Calculated properties

Within PBE+U linear response, CaCuO₂ (P4/mmm) (transition: Néel) is found to have a θCW (linear response) of -384 K and a linear-response magnon bandwidth W of 586 meV.
Ba₃Al₄Si₂ (Cmcm) (spin-unpolarized) was studied in DFT (r2SCAN), where its E_form equals -0.41 eV/atom.
Within DFT (r2SCAN), wadsleyite (magnesium orthosilicate) (Imma) is found to have a computed electronic band gap of 5.59 eV. When Mg2SiO4 (forsterite, Pnma) is measured, the band gap is 8.7 eV (300 K, normal-incidence specular reflectance).
Rh2CoSn (I4/mmm) was studied in DFT (r2SCAN), where its maximum magnetic moment on an individual atom equals 2.12 Bohr magnetons, its μ_0M_s equals 0.54 T, its magnitude of the spin polarization at the Fermi level equals 23 % and its FM stabilisation energy against the most favourable competing order equals 55 meV per magnetic atom. When it is measured, the saturation moment per atom is 0.61 μB.
Within DFT (r2SCAN), LiAlC (Pnma) is found to have an electronic dielectric permittivity εel (r2SCAN meta-GGA) of 6.74.
Within a test of r2SCAN+rVV10's magnetic order (no splitting calculated), Rb₂FeScO₄ (Pc) is found to have a mean AM spin splitting at the HSE06 level of 0.000 eV.
Li4Fe3CrO8 (C2/m) was studied in r2SCANh, where its Eg (r2SCANh) equals 2.41 eV and its ΔEg (smallest vertical gap minus band gap, r²SCANh) equals 0.18 eV.
Within DFT (r2SCAN), V₇O₅ (I4/mmm) is found to have a maximum magnetic moment on an individual atom of 2.08 Bohr magnetons and a magnitude of the spin polarization at the Fermi level of 0.0 %.
Within DFT (r2SCAN), VCr₂Ge (P4₂/mmc) is found to have a density ρ of 7.42 g cm⁻³, an energy relative to competing phases of 44 meV/atom, an E_coh of 4.02 eV/atom and a total DOS at the Fermi energy of 0.49 per eV per atom.
Ba₃Pt (P6₃/mmc) was studied in DFT (r2SCAN), where its mean atomic volume equals 51.4 Å^3/atom.
CoZnGe (Imm2) was studied in DFT (r2SCAN), where its mean atomic volume equals 13.9 Å^3/atom.
Within DFT (r2SCAN), Pb₂OF₂ (P3̄m1) is found to have a density ρ of 8.93 g cm⁻³, an energy relative to competing phases of 178 meV/atom and an E_coh of 3.89 eV/atom. As measured, Pb2OF2 (phase not stated) has a density of 8.16 g/cm³ (tetragonal).
Within hybrid DFT (HSE06), beryllium arsenide (I4₁/acd) is found to have a computed electronic band gap of 1.23 eV.
Ag₂SnBr₆ (P3̄1m) was studied in r2SCAN+rVV10, where its density ρ equals 5.15 g cm⁻³, its energy relative to competing phases equals -7 meV/atom and its E_coh equals 2.69 eV/atom.
LiVF₃ (I4₁22) was studied in DFT (r2SCAN), where its mean atomic volume equals 16.4 Å^3/atom.
Within DFT (r2SCAN), barium ferrate (Pnma) is found to have a density ρ of 4.69 g cm⁻³, an energy relative to competing phases of -12 meV/atom and an E_coh of 4.91 eV/atom.
Within DFT (r2SCAN), LuRu₂ (Fd3̄m) is found to have an E_form of -0.35 eV/atom.
CaVSiO₅ (P2₁/c) was studied in DFT (r2SCAN), where its density ρ equals 3.66 g cm⁻³, its energy relative to competing phases equals -6 meV/atom and its E_coh equals 6.26 eV/atom.
betaII-lithium cobalt silicate was studied in r2SCAN+U, where its degree of spin polarisation of a current flowing in the best direction equals 0.0 %, its maximal altermagnetic spin-splitting energy equals 0.00 eV, its mean altermagnetic band splitting equals 0.000 eV and its energy of the lowest non-altermagnetic order relative to the lowest altermagnetic order equals -5.1 meV per magnetic atom.
ZnFeGaO4 (Imma) was studied in r2SCAN+U, where its mean atomic volume equals 10.6 Å^3/atom.
Within DFT (r2SCAN), Sr₂CaNbN₃ (P2₁/m) is found to have a mean atomic volume of 19.2 Å^3/atom.
Within r2SCAN+U, SrFe(SO₄)₂ (P1̄) (remark: the magnetic order is undecided) is found to have a maximum magnetic moment on an individual atom of 3.48 Bohr magnetons, a μ_0M_s of 0.00 T and a FM stabilisation energy against the most favourable competing order of 0.0 meV per magnetic atom.
LiCa₃N (Pm3̄m) was studied in r2SCAN+rVV10, where its magnetization M equals 0.00 μB per atom.
Within DFT (r2SCAN), SrMg₂N₂ (P3̄m1) is found to have an electronic dielectric permittivity εel (r2SCAN meta-GGA) of 5.35.
NaTlMnO₄ (P3̄m1) (double counting: following, kelvin: 600) was studied in PBEsol+DMFT at 600 K, paramagnetic, where its DMFT gap in the paramagnetic phase equals 0.0 eV, its ratio of the DMFT effective mass to the band mass equals 2.2, its Sommerfeld parameter γ per f.u. in dynamical mean-field theory (DMFT) equals 47.6 mJ/(mol K²), its largest long-time local moment (z component, paramagnetic DMFT) equals 1.0 Bohr magnetons and its largest instantaneous local magnetic moment along one axis from DMFT equals 1.98 Bohr magnetons.
FeF2 (C2/m) was studied in r2SCAN+U (remark: the magnetic order is undecided), where its maximum magnetic moment on an individual atom equals 3.51 Bohr magnetons, its μ_0M_s equals 1.22 T and its FM stabilisation energy against the most favourable competing order equals -0.2 meV per magnetic atom. As measured, FeF2 (P42/mnm) has an ordered moment of 4.05 μB (for Fe, at a low temperature). As measured, FeF2 (amorphous) has a saturation moment per atom of 1.3 μB (film, approximate; saturated at high field, below 21 K, magnetization).
Y₂HfO₅ (C2/c) was studied in hybrid DFT (HSE06), where its mean atomic volume equals 14.1 Å^3/atom.
KCoMn₂O₆ (Cm) was studied in r2SCAN+U, where its density ρ equals 3.77 g cm⁻³.
Within r2SCAN+rVV10, NaLa₃I₄ (P6₃mc) is found to have an E_form of -1.18 eV/atom.
Zr₂Nb₄Al₄C₉ (R3̄m) was studied in DFT (r2SCAN), where its density ρ equals 5.80 g cm⁻³, its energy relative to competing phases equals 40 meV/atom, its E_coh equals 6.85 eV/atom and its total DOS at the Fermi energy equals 0.26 per eV per atom.
Within DFT (r2SCAN), Be₂BO₂(BO₃) (Ima2) is found to have a computed electronic band gap of 5.90 eV.
Within G0W0@r2SCAN, before the exciton, Rb₂SbBrCl₄ (Cm) is found to have a computed QP gap Eg (G₀W₀, no e–h interaction) of 5.29 eV.